Calculated properties

Formula, Space group, Case, Functional, Remark, Volume [Å³/atom], lab value
Ge2SeSnTe2, "Cm, #8", uniaxial [010] strain of -0.75%, PET-OMAD-S (machine-learned potential), -, 26.2, -
benzene I (C6H6), -, "(010) biaxial strain, ε = +0.75%", r2SCAN+D3(BJ), -, 9.3, "unstrained C6H6 (Pbca): volume 10.30 Å³/atom (150 K, diffraction)"
Ge2Ir2U, "I4/mmm, #139", "(001) biaxial strain, ε = +1%", PBEsol, not the ground state, 17.3, -
VS, P63mc, -, r²SCAN, -, 20.5, VS (P63/mmc): volume 14.21 Å³/atom (diffraction)
AsCaNa, "F-43m, #216", -, LDA, -, 25.9, -
PtCoAl, Pnma, -, PBEsol, -, 13.0, -
Ti2Co, I4/mmm, -1.2% uniaxial strain along [110], PET-OMat-S (machine-learned potential), -, 14.2, unstrained Ti2Co (Fd-3m): volume 12.70 Å³/atom (diffraction)
CrI6KRb2, "P-3m1, #164", -, SevenNet-l3i5 (machine-learned potential), -, 50.9, -
AlMo3, Fm-3m, -, SCAN, -, 15.2, -
Sc2AlB2N5, R3m, at 1.5 GPa, PET-MAD-S 1.6 (machine-learned potential), -, 11.4, -
Nb2Ru3, "I4/mmm, #139", -, PET-OMat-S (machine-learned potential), -, 16.0, -
Ca8Mg5Zn, "Cmmm, #65", -, PBEsol, -, 31.1, -
Mo2NbW, "Fm-3m, #225", -, revTPSS, -, 16.0, -
Ca2Ga2O5, Ima2, -1% biaxial strain in the (001) plane, PET-OMat-S (machine-learned potential), -, 12.4, -
Mg4SSe2Te, "Fmm2, #42", -, PET-OMat-S (machine-learned potential), -, 27.6, -
C2H18CdN2O12S2, "P-1, #2", at 1 gigapascals, MACE-MPA-0+D3(BJ) (machine-learned potential), -, 8.9, "C2H18CdN2O12S2 (P-1) at ambient pressure: volume 9.09 Å³/atom (293 K, diffraction)"